crystal  space group  case  functional  remark  result  expt.
BaNiO3  P63mc  +2.25% biaxial strain in the (0001) plane  DFT-PBEsol  -  unit cell dimension a 5.734 Å; c-axis length 4.769 Å; calculated density 5.968 g/cm^3; mean NN distance 2.071 Å; minimum first-shell coordination distance d_min of Ni 1.872 Å; longest Ni–neighbour distance in the first coordination sphere 1.875 Å  unstrained BaNiO3 (P63mc): a = 5.631, c = 4.808 Å (diffraction)
Cd4Zn2Se3Te3  Cm  -  GLLB-SC  -  calculated energy gap 1.14 eV  -
Mg3Ga2O6 (magnesium gallium oxide)  R3m  -  DFT-r2SCAN  -  ΔH_f -2.48 eV atom⁻¹  -
Pd2CuSn  P4/mmm  at 4 GPa  DFT-r2SCAN  -  lowest zone-center optical phonon frequency (negative if imaginary) 102.5 1/cm  -
CuIn2PtO6  R3  -  MACE-MPA-0 (machine-learned potential)  -  atomic volume 12.0 Å3/atom  -
InHg2LiSe2S2  P-4  (001) biaxial strain, ε = +2%  DFT-PBEsol  -  calculated energy gap 0.56 eV  -
Pd5SnTe2 (palladium tin telluride)  I4/mmm  -  HSE06+D3(BJ)  -  calculated energy gap 0.00 eV  -
Li2SnGeS4  Cm  -  PBE0  -  calculated minimum direct band gap 3.389 eV  -
BiMnNO  P4/nmm  pressure: 12 GPa  DFT-r2SCAN  -  atomic volume 13.4 Å3/atom  -
CuNi4Al5 intermetallic  P3m1  pressure: 2 GPa  EAM (force field)  doubtful: it relaxed to a cell whose proportions differ from the given one's by over 8%  atomic volume 13.4 Å3/atom  -
Fe4PtNi3  C2/m  -  WC  doubtful: it includes the strain energy of another functional's geometry  ΔH_f -0.11 eV atom⁻¹  -
Hf3FeRh2 intermetallic  P4/mmm  -  MACE-MPA-0 (machine-learned potential)  -  atomic volume 16.8 Å3/atom  -
PuPt2Si2 (plutonium platinum silicide)  P4/nmm  (001) biaxial strain, ε = +1.5%  DFT-r2SCAN  not the ground state  atomic volume 17.8 Å3/atom  -
Ca3Mg3In2Ga intermetallic  P-62m  -  DFT-PBEsol  doubtful  mean density of states in a window of roughly ±0.2 eV centred on E_F 0.527 states/eV per atom  -
ZrP2O6H2  P-3m1  (0001) biaxial strain, ε = -0.8%  HSE06+BSE  -  binding energy E_bind of the lowest momentum-direct exciton 1.207 eV; excitation energy of the lowest-lying bright excitonic state 5.539 eV; BSE refractive index at 589 nm 1.816  -
Sr5Ag intermetallic  P4/mmm  (100) biaxial strain, ε = +1%  DFT-HSE06  -  calculated energy gap 0.00 eV  -